Simulation summary

Q: What does HSE06 hybrid DFT give for Ba3SrSn2O8 (Cm)?
A: The calculated Eg is 4.4 eV.

Q: What does HISS give for Sn3Ge5Si4 (Cm, No. 8)?
A: The calculated widest gap in the density of states around EF is 0.508 eV and the calculated electronic gap between occupied and empty levels is 0.508 eV.

Q: What does vdW-DF-cx give for CuAu5 (P2/m, No. 10)?
A: The calculated Eg is 0.0 eV.

Task: estimate the DFT-LDA result for a neutral vacancy on the yttrium sublattice (next to 4 Zn) in Y4AgZn (P4/mmm, No. 123) (24-atom supercell, elemental reference states) (remark: doubtful: it includes the strain energy of another functional's geometry).
Answer: defect formation energy 2.2 eV

Task: estimate the DFT-LDA result for a substitutional palladium impurity at the silver site (site 1 of 2) in Ag4Al5 (P-1, No. 2) (site fraction 1/16) (remark: doubtful: it includes the strain energy of another functional's geometry).
Answer: ΔE_sub -1.4 eV

Q: What does Stillinger-Weber (force field) give for Cd8TeSe4S3 (P3m1, No. 156)?
A: The bulk elastic modulus is 55 GPa.

Task: estimate the r2SCAN meta-GGA result for Fe3Ni5 (R3m, No. 160).
Answer: density of electronic states g(E) within roughly 0.2 eV on either side of the Fermi level 1.012 states/eV per atom, degree of spin polarisation around EF -72.73 % and max. atomic spin moment ms 2.908 μB

Task: estimate the PET-MAD-S 1.6+D3(BJ) (machine-learned potential) result for tribarium tungstate (R-3, No. 148).
Answer: bulk elastic modulus 94 GPa

Task: estimate the DFT (PBEsol) result for SrNiCu2(11-20) (R-3m, No. 166) (slab thickness = 4.1 Å).
Answer: density of electronic states g(E) within roughly 0.2 eV on either side of the Fermi level 0.614 states/eV per atom

Task: estimate the r2SCAN meta-GGA result for TlSe-type InGaSe2.
Answer: a 8.230 Å and cell parameter along the c axis 6.096 Å
Experimentally, it has a = 8.051, c = 6.317 Å (X-ray diffraction).

Task: estimate the BEEF-vdW result for a substitutional copper impurity at the silver site in silver(I) tricyanomethanide (Ima2, No. 46) (site fraction 1/4) (remark: doubtful: it relaxed to a cell whose proportions differ from the given one's by over 8%).
Answer: ΔE_sub -0.4 eV

Q: What does MACE-MPA-0 (machine-learned potential) give for InGa2Al2B3P8 (P2, No. 3)?
A: The G_Hill is 40.16 GPa, the E_VRH is 104.1 GPa, the highest zone-center phonon frequency of the computed cell is 503.0 cm-1, the ΔE_mix vs. P222 Ga3Al2B3P8 and P222 In3Al2B3P8 is 1.889 meV atom⁻¹, the Poisson's ratio from the Hill-averaged bulk and shear moduli is 0.296 and the empirically estimated Vickers hardness is 6.065 GPa.

Q: What does HSEsol give for fluorite-type radium difluoride(110) (slab thickness = 6.7 Å)?
A: The ionization potential (IP) is 7.4 eV.

Task: estimate the r2SCAN meta-GGA result for Mg4LaIr2 (P42/mnm, No. 136).
Answer: a 8.360 Å, cell parameter along the c axis 4.066 Å, mass density 7.253 g cm⁻³, mean nearest-neighbour (NN) spacing 2.743 Å and minimum nearest-neighbour distance 2.693 Å

Task: estimate the r2SCAN meta-GGA result for a neutral vacancy on the cadmium sublattice (next to 4 Se) in Cd3SSe2 (P63mc, No. 186) (supercell of 48 atoms).
Answer: average outward displacement of the defect's nearest neighbors -0.184 Å and maximum host-atom displacement Δr_max 0.280 Å

Task: estimate the r2SCAN+rVV10 result for a neutral vacancy on the gallium sublattice in Mg2Ga2S5 (P-3m1, No. 164) (36-atom supercell, elemental reference states) (remark: doubtful: it includes the strain energy of another functional's geometry).
Answer: defect formation energy 5.2 eV